Computed values

- Hg6Si2O7 [C2/m]: GLLB-SC calculated direct band gap 2.557 eV
- Rb3As5O9 [P31m], keeping the Cs3As5O9 lattice: PBE calculated direct band gap 3.098 eV
- NbYO4 [P-4m2]: r²SCAN calculated direct band gap 2.537 eV; vs lab value: NbYO4 (monoclinic fergusonite, C2/c): band gap = 4.56 eV (powder, 300 K, diffuse reflectance)
- BaPbHfZrO6 [Pmmm]: PBEsol calculated direct band gap 3.605 eV
- RbF [Fm-3m]: HSE06@PBE calculated direct band gap 8.388 eV; vs lab value: optical gap = 9.5 eV (lowest absorption peak)
- cubic InP [F-43m], (001) plane strained biaxially by -2%: HSE06@PBE calculated direct band gap 1.102 eV; vs lab value: unstrained InP (sphalerite, F-43m): band gap = 1.35 eV (at Γ)
- SnBr4 [P21/c], at 4 GPa: GLLB-SC calculated direct band gap 3.730 eV
- 3C-SiC [F-43m]: GW (G0W0 from PBE) calculated direct band gap 5.615 eV; vs lab value: smallest direct gap = 6.0 eV (3C, 298 K)
- Ga2InPAs2 [Imm2]: MS2 calculated direct band gap 0.682 eV
- SiAsCl [Ima2], pressure: 1 GPa: HSE06@PBE calculated direct band gap 1.652 eV
- WTiO5 [Pmc21]: r²SCAN calculated direct band gap 2.630 eV
- 4H-ZnS: RPBE calculated direct band gap 2.400 eV; vs lab value: band gap = 3.85 eV (4H)
- ordered Ba0.5Sr0.5HfO3 [P4/mmm], pressure: 10 GPa: HSEsol calculated direct band gap 5.423 eV
- alpha-ReCsO4 [I41/amd]: r²SCAN+rVV10 calculated direct band gap 4.562 eV
- wurtzite CdO [P63mc]: HSE06 calculated direct band gap 1.086 eV; vs lab value: CdO (Fm-3m): smallest direct gap = 2.2 eV
- Zn3HgCd2Te6 [P3m1]: HSE06@PBE calculated direct band gap 1.170 eV